How well do first-principles methods describe C8H11BO4 (P-1)?

Volume
- measured: 9.09 Å³/atom (105 K, diffraction)
- calculated, r2SCAN+rVV10: 8.58 Å³/atom